Simulation summary

[r2SCAN+rVV10] triclinic Ta2S9 (space group P-1): lattice thermal conductivity along a at 300 K by the Boltzmann equation in r2SCAN = 2.89 W/(m K), lattice thermal conductivity along b at 300 K by the Boltzmann equation in r2SCAN = 2.56 W/(m K), lattice thermal conductivity along c at 300 K by the Boltzmann equation in r2SCAN = 2.53 W/(m K), free path beyond which half of the heat is carried at 300 K by the Boltzmann equation in r2SCAN = 33.2 nm, mean lattice thermal conductivity with one isotope of each element at 300 K by the Boltzmann equation in r2SCAN = 3.02 W/(m K), share of the heat-carrying phonons' scattering that is by four-phonon collisions at 300 K by the Boltzmann equation in r2SCAN = 11.3 %
[r²SCAN] orthorhombic La2GaAs (space group Cmcm): phonon-limited resistivity at 300 K along the best direction = 54.44 μΩ cm
[r²SCAN] monoclinic Lu2HgO4 (space group C2/m): density = 10.39 g/cm³, energy above competing phases = 17 meV/atom, cohesive energy = 5.78 eV/atom
[r2SCAN+rVV10] trigonal MnTa2S4 (space group P-3m1): net magnetic moment = 0.00 μB per atom
[r²SCAN] rhombohedral Ac3N2 (space group R-3m): volume = 26.3 Å³ per atom
[r2SCAN+rVV10] Au2TeSe2 (space group C2/m), (001) surface (remark: perhaps lowered by a distortion): surface energy = 0.41 J/m²
[r²SCAN] monoclinic Ag2ZnIn2S5 (space group Cm): formation energy = -0.64 eV per atom
[r²SCAN] K2LiGaF6 (space group Fm-3m): formation energy = -3.12 eV per atom
[r2SCAN+U] monoclinic Li2NiTiO4 (space group P2/m): volume = 9.0 Å³ per atom
[r²SCAN] rhombohedral ZnAlSbTe (space group R3m), (10-11) slab (remark: may be polar): surface energy = 0.68 J/m²
[vdW-DF-cx] rhombohedral SbSiTe3 (space group R-3): formation energy = -0.09 eV per atom
[r2SCAN+rVV10] tetragonal Mg4Ni (space group I4/m): net magnetic moment = 0.00 μB per atom
[r²SCAN] MgGa2SiN4 (space group Pmn21), temperature: 300: lattice thermal conductivity along c at 300 K by the Boltzmann equation in r2SCAN = 77.95 W/(m K)
[DD-r2SCANH] KTbSe4 (space group P4/nbm) (remark: 4f levels left out): excess of the least direct gap over the band gap by DD-r2SCANH = 0.99 eV
[r²SCAN] orthorhombic ScInSn (space group Cmcm): density = 6.65 g/cm³, energy above competing phases = 11 meV/atom, cohesive energy = 3.71 eV/atom, states at Fermi level = 0.52 per eV per atom
[r²SCAN] orthorhombic NaGaH4 (space group Cmcm): volume = 13.0 Å³ per atom [expt.: volume = 13.32 Å³/atom (diffraction)]
[HSE06] monoclinic Cu2AlS3 (space group Cc): volume = 18.6 Å³ per atom
[HSE06] monoclinic LiZnGaSe3 (space group Cm): calculated band gap = 2.48 eV
[r2SCAN, with independent particles] tetragonal Ag3Ge (space group I4/mmm), gap: HSE06, wavelength: 248, period: 100, width: 30, height: 150: film's refractive index n at 248 nm = 1.28, film's extinction coefficient k at 248 nm = 1.77
[r²SCAN] Cd4Ge2O7(O3) (space group Imm2), (010) surface: surface energy = 0.74 J/m²
[r²SCAN] monoclinic Hf2Zr2C3 (space group C2/m): bulk modulus = 185 GPa
[r2SCAN, Reuss's bound at 300 K] tetragonal Mn11Pd21 (space group P4/mmm): Reuss bulk modulus at 300 K by r2SCAN = 143.0 GPa
[Boltzmann equation in the hybrid HSE06] MnZr2Se4 (space group C2/m): share of the lattice thermal conductivity that is tunnelling between modes at 300 K by the Boltzmann equation in HSE06 = 8.20 %, mean width of the phonons, as a share of their frequency, at 300 K by the Boltzmann equation in HSE06 = 2.97 %
[r²SCAN] tetragonal YNiB4 (space group I4/mmm): width of the hyperbolic range of photon energy = 0.00 eV, chroma C* = 6, lightness L* = 74, redness a* = 1, yellowness b* = 5.6, least plasma energy over polarisations = 2.73 eV
[r2SCAN+rVV10] orthorhombic BaYCuTe3 (space group Cmcm): bulk modulus = 42 GPa
[Boltzmann equation in the hybrid HSE06] defect chalcopyrite MnGa2S4 (remark: without scattering by spins): ratio of the best direction's lattice thermal conductivity to the worst's at 300 K by the Boltzmann equation in HSE06 = 1.44, lattice thermal conductivity in its worst direction at 300 K by the Boltzmann equation in HSE06 = 10.26 W/(m K), mean lattice thermal conductivity in HSE06 at 300 K = 11.76 W/(m K)
[r²SCAN] triclinic Ga2Si2O7 (space group P-1): calculated band gap = 4.56 eV
[DD-RSH-CAM with spin-orbit coupling] chalcopyrite ZnGeAs2: calculated band gap = 1.18 eV [expt.: band gap = 1.15 eV (chalcopyrite, at Γ)]
[PBEsol, from the optical spectrum] hexagonal Ti5Al3C (space group P63/mcm), wavelength: 633, thickness: 10: plasma energy of the free electrons = 3.26 eV
[derived from AMSET without the carriers' screening of phonons (r2SCAN's bands fitted to HSE06's, with spin-orbit coupling), and from the phonons' Boltzmann equation (r2SCAN)] tetragonal MgHgS2 (space group P-4m2): peak figure of merit with electrons at 600 K for the lattice scaled from 300 K = 0.125
[r²SCAN] orthorhombic ScPtSi (space group Pnma): bulk modulus = 161 GPa
[r2SCAN+U] trigonal CdNi2F6 (space group P-31m): density = 5.11 g/cm³, energy above competing phases = 17 meV/atom